{"formula": "monoclinic Bi₈SeS₅Te₆", "sg": "#6", "xc": "HSE06+D3(BJ)", "remark": "doubtful: differences from other cells or methods may come from unequal k-meshes, smearings or other settings", "theoretical E_g^dir [eV]": 0.716}
{"formula": "C6H2F4O2", "sg": "P21/c", "case": "+1% biaxial strain in the (010) plane", "xc": "r²SCAN+D3(BJ)", "strain energy E_s [meV per atom]": 0.230, "mean in-plane stress (negative in compression) [GPa]": 0.335}
{"formula": "orthorhombic In₅Cu", "sg": "#65", "xc": "PBEsol", "average volume per atom [Å^3/atom]": 22.7}
{"formula": "triclinic C₄N₅Se₃", "sg": "#2", "xc": "rVV10", "electronic density of states near the Fermi level (within about 0.4 eV) [states/eV per atom]": 0.188}
{"formula": "cubic WPb₃O₆", "sg": "#225", "case": "at p = 3 GPa", "xc": "PET-OMAD-S (machine-learned potential)", "average volume per atom [Å^3/atom]": 15.3}
{"formula": "tetragonal SnAg₂BaSe₄", "sg": "#82", "xc": "HSE06", "remark": "doubtful: the cell's symmetry or starting geometry may have kept it from a lower structure", "theoretical bandgap energy [eV]": 0.00, "experiment": "SnAg2BaSe4 (I222): band gap = 1.42 eV (298 K, diffuse reflectance)"}
{"formula": "triclinic C₈H₁₄O₄", "sg": "#1", "xc": "rVV10", "remark": "doubtful: the cell may not be fully relaxed", "m_h* (harmonic average over directions) [mₑ]": 4.927}
{"formula": "tetragonal LaBa₂SbO₆", "sg": "#123", "xc": "MACE-MPA-0 (machine-learned potential)", "lowest zone-center optical phonon frequency (negative if imaginary) [1/cm]": -145.3}
{"formula": "monoclinic NbB₂F₈", "sg": "#12", "case": "keeping the VB₂F₈ lattice", "xc": "r²SCAN+D3(BJ)", "remark": "doubtful: the cells may be in different spin or electronic states, so their differences needn't come from the stated change", "theoretical bandgap energy [eV]": 0.00}
{"formula": "zinc blende cadmium selenide", "sg": "#216", "case": "ε_[111] = +0.75%, uniaxial", "xc": "HSE06", "average electron effective mass [mₑ]": 0.11, "experiment": "CdSe (F-43m): electron mass = 0.119 m_e (film, doped, 10.5 nm, 4.2 K, cyclotron resonance)"}
{"formula": "tetragonal Al₂GaCo₃", "sg": "#139", "case": "I4/mmm ordering, 67% unlike pairs", "xc": "r²SCAN", "volumetric mass density [g/cm^3]": 7.355, "nearest-neighbor distance averaged over all atoms [angstrom]": 2.448, "lattice constant a [angstrom]": 3.999, "c [angstrom]": 16.97}
{"formula": "tetragonal GaIn₃As₄", "sg": "#139", "case": "at p = 1 GPa", "xc": "r²SCAN+D3(BJ)", "theoretical bandgap energy [eV]": 0.00, "experiment": "In0.75Ga0.25As (alloy, F-43m) at ambient pressure: band gap = 0.57 eV (12 K, band-to-band photoluminescence peak)"}
{"formula": "trigonal AlGa₂N₂P", "sg": "#156", "case": "at p = 5 GPa", "xc": "rMS-RPBEl", "electronic density of states near the Fermi level (within about 0.2 eV) [states/eV per atom]": 0.081}
{"formula": "monoclinic lead magnesium tungstate", "sg": "#14", "xc": "PBEsol", "median of the optical transition energies [eV]": 5.272}
{"formula": "Sr2SnH8", "sg": "C2/m", "case": "-2% biaxial strain in the (001) plane", "xc": "r²SCAN", "average volume per atom [Å^3/atom]": 14.2}
{"formula": "SnPb5SeTe5", "sg": "Cm", "xc": "PBEsol", "remark": "doubtful", "m_h* (harmonic average over directions) [mₑ]": 0.090}
{"formula": "orthorhombic TiCdCu₂Se₄", "sg": "#38", "xc": "r²SCAN", "volumetric mass density [g/cm^3]": 5.325, "nearest-neighbor distance averaged over all atoms [angstrom]": 2.410}
{"formula": "orthorhombic MgGaZn₂", "sg": "#51", "case": "ε_[001] = +2%, uniaxial", "xc": "PBEsol", "average volume per atom [Å^3/atom]": 16.5}
{"formula": "trigonal Mo₂TaSi₂C₅", "sg": "#156", "xc": "PET-OMAD-S (machine-learned potential)", "remark": "without LO-TO splitting", "highest phonon wavenumber at q = 0 (without LO–TO splitting) [1/cm]": 807}
{"formula": "Cs2TeAt6", "sg": "I4/m", "case": "on the lattice of Rb2TeAt6", "xc": "HSE06", "average electron effective mass [mₑ]": 0.25}
{"formula": "Pb3SSe2", "sg": "C2/m", "case": "Immm order", "xc": "HSE06", "average volume per atom [Å^3/atom]": 28.4}
{"formula": "tetragonal OsCs₃S₄", "sg": "#139", "xc": "MACE-MPA-0 (machine-learned potential)", "remark": "doubtful: it relaxed to a cell whose proportions differ from the given one's by over 8%", "elastic constant C44 [GPa]": 2.47, "Voigt-Reuss-Hill Poisson ratio ν_VRH": 0.360}
{"formula": "hexagonal ZnSnSeTe", "sg": "#186", "xc": "rev-vdW-DF2", "theoretical E_g^dir [eV]": 0.521}
{"formula": "trigonal Ga₂B₂N₃As", "sg": "#156", "xc": "rev-vdW-DF2", "average volume per atom [Å^3/atom]": 12.8}